Calculated properties

We ran rev-vdW-DF2 on Ge4S2SeTe [Pm] (+3% biaxial strain in the (001) plane, other dimensions held) and found that its average distance from each atom to its closest neighbor is 2.518 Å, its smallest first-neighbour distance of sulfur is 2.418 Å and its maximum first-shell S–neighbour separation r_max is 2.538 Å.
We ran DFT (PBE) on an isolated sheet of Sb₂TaNbTe₈ and found that its average DOS within approximately ±0.2 eV of the Fermi level is 0.579 states/eV per atom.
We ran RPBE on MgCd4O5 [I-4] (remark: doubtful: it includes the strain energy of another functional's geometry) and found that its ΔH_f is -1.19 eV per atom.
As measured, Ta2C (P-3m1) has a formation enthalpy of -197.5 kJ/mol (298 K). When α-Ta₂C is calculated with DFT (PBEsol), the ΔH_f is -0.66 eV per atom.
When Cd2SSe [P3m1] is calculated with HSE06+D3(BJ), the computed minimum direct energy gap is 1.736 eV.
When an isolated sheet of HfSnSe₂Te₂ is calculated with DFT (PBEsol), the work function φ is 5.56 eV.
When InSbNP [P3m1] is calculated with r2SCAN meta-GGA, the computed bandgap energy is 0.37 eV.
When Mg₂GeO₂Se₂ [Cm] (uniaxial strain ∥ [010]: -4.5%) is calculated with DFT (PBEsol), the total energy per atom referenced to zero strain is 10.84 meV per atom and the uniaxial stress σ (positive in tension) is -3.595 GPa.
When yttrium gadolinium copper oxide (YGdCuO₄) [Cmcm] (in the unit cell of LaGdCuO₄) is calculated with HSE06 hybrid DFT, the magnetic moment is 1.00 μB/atom.
When strontium iron cobalt oxide (Sr₂FeCoO₆) [P4/mmm] is calculated with DFT (PBEsol), the ΔH_f is -1.98 eV per atom.
We ran DFT (PBEsol) on In₂TeS [R-3m] (under 0.5 GPa pressure) and found that its unit cell dimension a is 4.157 Å, its unit-cell parameter c is 19.98 Å, its density is 6.485 g/cm3, its average distance from each atom to its closest neighbor is 2.873 Å, its smallest first-neighbour distance of tellurium is 3.028 Å and its maximum first-shell Te–neighbour separation r_max is 3.028 Å.
We ran PET-OMat-S (machine-learned potential) on GaBNP [P3m1] (on the lattice of InBNP) and found that its bulk modulus is 47 GPa.
Measurements on PbTiO3 (P4mm) find a formation enthalpy of -2.468 eV/atom (single crystal, 298 K, Knudsen effusion mass spectrometry with DSC heat capacities). We ran r2SCAN meta-GGA on tetragonal PbTiO3 [P4mm] (remark: doubtful: it includes the strain energy of another functional's geometry) and found that its ΔH_f is -2.59 eV per atom.
We ran HSE06@PBE on ZnSiO₃ [Ibam] (+1.5% [100] uniaxial strain, lateral dimensions fixed) and found that its computed minimum direct energy gap is 5.569 eV.
We ran r²SCAN+rVV10 on Ta₂Ti₃CN₄ [Cm] and found that its computed bandgap energy is 0.00 eV.
We ran DFT (PBE) on a sheet of HfS2 (on the lattice of PtS2) and found that its average distance from each atom to its closest neighbor is 2.539 Å, its thickness d from the bottommost to the topmost atom is 2.960 Å and its ⟨d_NN⟩ (Hf site, 6-fold coordination) is 2.539 Å.